DFT results

CaV$_{3}$O$_{5}$ in Cmcm; r²SCAN; net magnetization 0.00 μ_B/atom
YCoGe$_{2}$ in Cmcm; phonons alone in r2SCAN, at 300 K; electron mean free path λ (300 K) 6.6 nm; electron-phonon resistivity ρ$_{e}$-ph at T = 300 K 21.00 micro-ohm cm
Tl$_{2}$HgSnS$_{4}$ in I$\bar{4}$2m; r2SCAN+rVV10 (remark: without LO-TO splitting); ω$_{max}$(Γ) 349 cm-1
Li$_{4}$MnGeO$_{6}$ in C2; r2SCAN+U; D$_{calc}$ 4.18 g/cm^3; energy above the lowest-energy combination of other phases 1 meV atom⁻¹
Mn3As in Cmcm; r²SCAN; mean atomic volume 14.2 A^3/atom
ordered AgTe$_{0.5}$S$_{1.5}$ in Cc; r²SCAN; mean atomic volume 23.7 A^3/atom; vs observed: volume = 22.90 Å³/atom (diffraction)
Sc$_{2}$InO(10$\bar{1}$2) surface in P6$_{3}$/mmc; r²SCAN; surface energy σ 1.22 J/m^2
NaCl-type thulium monophosphide; anisotropic Eliashberg theory in r2SCAN; T$_{c}$ (anisotropic Eliashberg, r2SCAN, any SOC correction included) 0.0 K
Ta2Be in I4/mcm, (112) surface; r²SCAN; surface energy σ 3.03 J/m^2
CuTaS$_{3}$ in Pnma, temperature: 300; HSE06; κ$_{ph}$ at 300 K along the most thermally conductive direction, from the BTE at the HSE06 level 14.04 W/(m·K); average lattice thermal conductivity without isotope scattering at 300 K from the Boltzmann transport equation using HSE06 7.05 W/(m·K); proportion of heat-carrying phonon scattering due to 4-phonon interactions at 300 K (Peierls-Boltzmann equation, HSE06 hybrid functional) 6.3 %; phonon MFP at 50% of cumulative κ$_{L}$ at 300 K from the HSE06 Boltzmann transport equation 95.2 nm; κ$_{L}$ along a at 300 K (HSE06, BTE) 3.42 W/(m·K); lattice thermal conductivity κ$_{b}$ at 300 K from HSE06 BTE calculations 14.04 W/(m·K)
ordered CaTe$_{0.8}$Se$_{0.2}$ in I$\bar{4}$m2; HSEsol, of the electrons alone, at long wavelengths; optical birefringence 0.041; refractive index 2.175
Ge$_{2}$Te$_{3}$(10$\bar{1}$3) surface in P$\bar{3}$1m; r²SCAN; surface energy σ 0.11 J/m^2